Simulation summary

rigid-ion Morse (force field) predicts that tetragonal ordered BaZr0.5Ti0.5O3 (space group P4/mmm) (ε_biax = -0.75% in the (001) plane) has a V/N of 13.6 Å^3/atom.
LDA predicts that SnO2 (space group Fd-3m) has a minimum optical phonon frequency ω_min at the Γ point (imaginary modes negative) of -119.7 cm⁻¹ and an average high-frequency dielectric constant of 2.647. Experimentally, SnO2 (P42/mnm) has an electronic permittivity of 4.05 (average over crystal directions).
TPSS predicts that cubic V2Cd2O7 (space group Fd-3m) (remark: doubtful: it includes the strain energy of another functional's geometry) has an E_f of -1.83 eV/atom.
PBEsol predicts that In2NP (space group Pmc21) (-1% uniaxial strain along [100]) has a V/N of 19.8 Å^3/atom.
LDA predicts that rhombohedral InCu (space group R-3m) (under 20 GPa) has a V/N of 14.4 Å^3/atom.
PBEsol gives tetragonal PdCoSi4 (space group I4_1/amd) an E_f of -0.46 eV/atom.
PET-MAD-S 1.6 (machine-learned potential) predicts that B20 CoSi (ε_biax = -3% in the (001) plane) (remark: without LO-TO splitting) has a maximum zone-center phonon frequency (no LO-TO splitting) of 481 cm⁻¹. As measured, unstrained CoSi (P213) has a highest zone-centre phonon of 420 cm⁻¹ (single crystal, infrared reflectivity).
PBE gives trigonal BAlAsSb (space group P3m1) a V/N of 21.0 Å^3/atom.
PBE predicts that trigonal SnCSi2O8 (space group P3) has a V/N of 15.3 Å^3/atom.
PBE gives tetragonal ZnCoFe2 (space group P4/mmm) a magnetic moment per atom of 1.66 μ_B/atom.
SCAN gives cubic ordered PbHf0.5Ti0.5O3 (space group Fm-3m) an E_f of -2.71 eV/atom.
LDA (VWN) gives tetragonal TlSe (remark: doubtful: the gap is so narrow that the bands may be crossed or inverted) a calculated minimum direct band gap of 0.599 eV. Experimentally, TlSe (I4/mcm) has a smallest direct gap of 0.99 eV (in the basal plane, polarised optical measurement).
PBE gives trigonal InCu2ScO4 (space group P-3m1) (ε_biax = +1% in the (0001) plane) a V/N of 14.0 Å^3/atom.
PBEsol gives CrAsO4 (space group Cmcm) (remark: not the ground state) an E_f of -1.53 eV/atom. When CrAsO4 (phase not stated) is measured, the formation enthalpy is -1062.1 kJ/mol, or -1.8347 eV/atom (298.15 K).
rev-vdW-DF2 gives hexagonal ScBN2 (space group P-62m) a V/N of 10.7 Å^3/atom.
PBEsol predicts that cubic ordered Al0.25In0.75P (space group P-43m) (+2% strain along [110], no Poisson relaxation) has a harmonic average of the effective mass of holes over crystal directions of 0.242 m_e, a strain energy per atom of 3.664 meV atom⁻¹ and a uniaxial normal stress (compression negative) of 2.410 GPa.
HSE06@PBE predicts that monoclinic GeZr2O6 (space group C2) (uniaxial strain ε = +1.5% along [001]) has a calculated minimum direct band gap of 6.246 eV.
PBEsol gives trigonal Sr2GeMnO6 (space group P-3m1) (under 6 GPa) (remark: not the ground state) a harmonic average of the effective mass of holes over crystal directions of 2.622 m_e and a highest spin moment of any atom of 2.340 Bohr magnetons.
PBEsol predicts that monoclinic GaCu2ScO4 (space group C2/m) has an electron effective mass m* of 0.48 m_e.
PBE+D3(BJ) gives orthorhombic PdS2 (space group Pbca) (ε_biax = +1.6% in the (010) plane) a V/N of 18.7 Å^3/atom. In experiments on unstrained PdS2 (Pbca), the volume is 18.99 Å³/atom (diffraction).
PBEsol gives Ga5P3As2 (space group I-4m2) a V/N of 21.1 Å^3/atom.
PBE predicts that a sheet of BiAsSe2Te (-1% biaxial strain in its plane) has a mean NN distance of 2.811 Å, a vertical height h between the lowest and highest atoms of 7.129 Å, a shortest Te nearest-neighbour distance of 2.982 Å and a distance from tellurium to the furthest atom in its first coordination sphere of 3.256 Å.
PBE gives SrAu5 (space group P6/mmm) a V/N of 21.9 Å^3/atom. In the lab, it shows a volume of 21.10 Å³/atom (diffraction).
rev-vdW-DF2 gives hexagonal Sn2CGe (space group P-6m2) (remark: doubtful) an average vF of 4.579 10⁵ m/s.